{"compound": "Pb4S6SeTe", "space_group": "R3m", "method": "r2SCAN meta-GGA", "D_calc [g/cc]": 5.634, "average nearest-neighbor distance [angstrom]": 2.586, "cell parameter a [angstrom]": 7.642, "lattice constant c [angstrom]": 21.46, "average Pb-site bond length (6 nearest neighbors) [angstrom]": 2.996}
{"compound": "Mg2Si", "space_group": "Fm-3m", "method": "PET-OMAD-S (machine-learned potential)", "remark": "without LO-TO splitting", "highest optical phonon frequency at Γ [cm⁻¹]": 278, "measured": "highest zone-centre phonon = 267 cm⁻¹ (at 300 K)"}
{"compound": "TiSnPtS6", "space_group": "R3", "system": "+2.4% equibiaxial strain in (0001), other strain components zero", "method": "HSEsol+SOC", "calculated electronic band gap [eV]": 1.16}
{"compound": "YGeBi", "space_group": "Cmcm", "method": "SevenNet-l3i5 (machine-learned potential)", "bulk modulus B [GPa]": 60}
{"compound": "Cs3SO4H", "space_group": "P-43m", "system": "on the lattice of Cs3SO4F", "method": "HSE06 hybrid DFT", "calculated minimum vertical band gap [eV]": 4.114}
{"compound": "Mg2AgGaSe4", "space_group": "I-42m", "system": "shear strain of +3.38% between the [100] and [001] directions", "method": "r2SCAN meta-GGA", "minimum optical phonon frequency ω_min at the Γ point (imaginary modes negative) [cm⁻¹]": 46.94, "mean clamped-ion dielectric constant": 5.538, "orientationally averaged refractive index in the long-wavelength limit": 2.353}
{"compound": "In2Al4P5Sb", "space_group": "P3m1", "method": "r2SCAN meta-GGA", "minimum optical phonon frequency ω_min at the Γ point (imaginary modes negative) [cm⁻¹]": 38.91, "average lattice thermal conductivity at 300 K [W/mK]": 23.81, "basal-plane (⊥ c) lattice thermal conductivity at T = 300 K [W/mK]": 30.11, "average lattice thermal conductivity of the isotopically pure crystal at 300 K [W/mK]": 23.93}
{"compound": "K3LuTa2O8", "space_group": "P-3m1", "method": "DD-r2SCANH", "calculated minimum vertical band gap [eV]": 7.724}
{"compound": "SrZnC2O6", "space_group": "R-3", "method": "DFT (PBEsol)", "Debye temperature from elastic constants [K]": 417.4}
{"compound": "Ca4PAsI2", "space_group": "P2/m", "method": "DFT (PBEsol)", "cell parameter a [angstrom]": 7.424, "lattice constant b [angstrom]": 4.286, "lattice constant c [angstrom]": 7.740, "D_calc [g/cc]": 3.700, "average nearest-neighbor distance [angstrom]": 2.964, "∠(a, c) of the conventional cell [°]": 108.6}
{"compound": "CaAg2S2", "space_group": "P-3m1", "method": "r2SCAN meta-GGA", "bulk modulus B [GPa]": 66}
{"compound": "Cd4SSeTe2", "space_group": "Cm", "method": "SevenNet-0 (machine-learned potential)", "bulk modulus B [GPa]": 37}
{"compound": "TiAgNiAl", "space_group": "F-43m", "method": "BEEF-vdW", "volume per atom [A^3/atom]": 15.0}
{"compound": "MgLaAuP2", "space_group": "P3m1", "method": "DFT-LDA", "bulk modulus B [GPa]": 91}
{"compound": "VCo3Ga4", "space_group": "P4/mmm", "method": "MACE-MPA-0 (machine-learned potential)", "volume per atom [A^3/atom]": 12.6}
{"compound": "ScRhAu2", "space_group": "I4/mmm", "method": "DFT-LDA", "volume per atom [A^3/atom]": 15.9}
{"compound": "Rh", "space_group": "P6_3/mmc", "method": "r2SCAN+SOC", "average DOS within approximately ±0.2 eV of the Fermi level [states/eV per atom]": 1.433, "mean Fermi speed [10⁵ m/s]": 4.189}
{"compound": "HfTiZnGa", "space_group": "I-4m2", "method": "r2SCAN+SOC", "average DOS within approximately ±0.2 eV of the Fermi level [states/eV per atom]": 0.732, "mean Fermi speed [10⁵ m/s]": 3.435}
{"compound": "SrIr3Ga2", "space_group": "P6/mmm", "method": "PET-OMat-S (machine-learned potential)", "minimum optical phonon frequency ω_min at the Γ point (imaginary modes negative) [cm⁻¹]": -54.68}
{"compound": "AgCu2Al", "space_group": "Pmm2", "method": "r2SCAN meta-GGA", "volume per atom [A^3/atom]": 13.7}
{"compound": "RuS2", "space_group": "P42/mnm", "method": "HSE12s", "average DOS within approximately ±0.2 eV of the Fermi level [states/eV per atom]": 0.296}
{"compound": "Ti3MoCN3", "space_group": "Pmm2", "method": "TM", "average DOS within approximately ±0.2 eV of the Fermi level [states/eV per atom]": 0.429}
{"compound": "Ca3BPO3", "space_group": "P6_3/mmc", "method": "PET-MAD-S 1.6 (machine-learned potential)", "stiffness matrix element C44 [GPa]": 41.35, "Voigt-Reuss-Hill Poisson ratio ν_VRH": 0.218, "polycrystalline longitudinal sound velocity [km/s]": 7.216, "polycrystalline transverse sound velocity [km/s]": 4.333, "Debye temperature from elastic constants [K]": 561.2}
{"compound": "La4Pd2Zn2BC", "space_group": "I4/mmm", "system": "-2.4% uniaxial deformation along [100]", "method": "PET-MAD-S 1.6 (machine-learned potential)", "minimum optical phonon frequency ω_min at the Γ point (imaginary modes negative) [cm⁻¹]": 20.55}